PET-OMat-S (machine-learned potential) gives trigonal VTiZrN3 (P3m1, trigonal) (+1.6% biaxial strain parallel to (0001)) a volume of 10.4 Å³/atom.
LDA+U gives fluorite-type SnO2 (Fm-3m) a volume of 10.6 Å³/atom. As measured, SnO2 (P42/mnm) has a volume of 11.97 Å³/atom (diffraction).
mBEEF predicts that cubic Co4IrTa (F-43m, cubic) (remark: doubtful) has a volume of 12.0 Å³/atom.
GGA-PBEsol gives AgIn3Sb3 (I4mm) a volume of 24.5 Å³/atom.
DFT-LDA gives cubic ZnCu4Zr (F-43m, cubic) a volume of 12.9 Å³/atom.
GGA-PBEsol gives orthorhombic CrNb15 (Cmmm, orthorhombic) a volume of 17.1 Å³/atom.
r²SCAN predicts that CsHBr2 (I4/mcm) has a volume of 35.0 Å³/atom.
GGA-PBEsol gives hexagonal ZnNi6Mn (P-6m2, hexagonal) (-3.6% uniaxial deformation along [1-100]) a volume of 10.7 Å³/atom.
HSE predicts that hexagonal ZnCeGe (P63/mmc, hexagonal) (remark: doubtful) has a volume of 22.6 Å³/atom.
r²SCAN gives cubic CoPtMnGe (F-43m, cubic) a volume of 13.7 Å³/atom.
GGA-PBEsol gives MnAl3 (P42/mnm) (+0.8% biaxial strain in the (001) plane) a volume of 16.0 Å³/atom.
PET-OMAD-S (machine-learned potential) predicts that tetragonal Al5Ni2Ta (I4/mmm, tetragonal) (at 6 GPa) has a volume of 13.1 Å³/atom.
r²SCAN predicts that CaNi2Sb2 (I4/mmm) has a volume of 20.2 Å³/atom.
GGA-PBEsol gives monoclinic Cd2Cu4Ge2SeSTe6 (Cm, monoclinic) (+3% biaxial strain parallel to (001)) a volume of 26.9 Å³/atom.
HSE06+D3 gives monoclinic C2H4N2O2 (P21/c, monoclinic) (at 3 GPa) a volume of 7.9 Å³/atom. As measured, C2H4N2O2 (P21/c) at ambient pressure has a volume of 9.30 Å³/atom (diffraction).
r²SCAN predicts that monoclinic MgAgCaSr (P21/m, monoclinic) has a volume of 32.1 Å³/atom.
PET-OMat-S (machine-learned potential) predicts that monoclinic Al3CoW4 (Cm, monoclinic) has a volume of 15.0 Å³/atom.
r²SCAN-L predicts that trigonal Bi2Zn2TlK (P-3m1, trigonal) has a volume of 32.6 Å³/atom.
MACE-MPA-0 (machine-learned potential) predicts that orthorhombic PbCdAg2SSe3 (Amm2, orthorhombic) has a volume of 28.8 Å³/atom.
SevenNet-0+D3(BJ) (machine-learned potential) predicts that C7H4Br2S (P21/m) (remark: doubtful: it relaxed to a cell whose proportions differ from the given one's by over 8%) has a volume of 14.3 Å³/atom.
r²SCAN+rVV10 gives orthorhombic C8H4Cr2Te8P2 (Cmce, orthorhombic) a volume of 20.8 Å³/atom.
r²SCAN+D3(BJ)-ATM gives orthorhombic C10H6N4O4 (Fmmm, orthorhombic) (at 1.5 GPa) a volume of 8.9 Å³/atom. Experimentally, C10H6N4O4 (Fmmm) at ambient pressure has a volume of 9.86 Å³/atom (293 K, diffraction).
SevenNet-l3i5 (machine-learned potential) gives Sr2AsCl (R-3m) a volume of 31.9 Å³/atom.
GFN1-xTB (tight binding) gives 4H-germanium (P63/mmc, hexagonal) (+1% uniaxial deformation along [0001]) a volume of 24.5 Å³/atom. Experiment gives unstrained Ge (Fd-3m) a volume of 22.64 Å³/atom (298 K, diffraction).
GGA-PBEsol gives CdIn4P4S (R3m) (-1% biaxial strain in the (0001) plane) a volume of 25.0 Å³/atom.
PET-OMat-S+D3(BJ) (machine-learned potential) predicts that tetragonal La8As4Sb3P (I4/mmm, tetragonal) (+4.5% uniaxial deformation along [001]) has a volume of 31.4 Å³/atom.
r²SCAN+D3(BJ) gives trigonal Sn2Ta2S7Se (P3m1, trigonal) (at 1 GPa) a volume of 20.9 Å³/atom.
MACE-MPA-0 (machine-learned potential) predicts that rhombohedral AlSc3Te6 (R-3, rhombohedral) has a volume of 29.7 Å³/atom.
PET-OMat-S (machine-learned potential) gives Li2MgSn (F-43m) a volume of 19.5 Å³/atom.
MACE-MPA-0 (machine-learned potential) gives orthorhombic InLa3Mg2 (Cmmm, orthorhombic) a volume of 31.0 Å³/atom.
MACE-MPA-0 (machine-learned potential) gives monoclinic Ga2In2GeO8 (C2/m, monoclinic) (-2% biaxial strain parallel to (001)) a volume of 12.6 Å³/atom.
GGA-PBEsol predicts that tetragonal AgRh8 (I4/mmm, tetragonal) has a volume of 14.1 Å³/atom.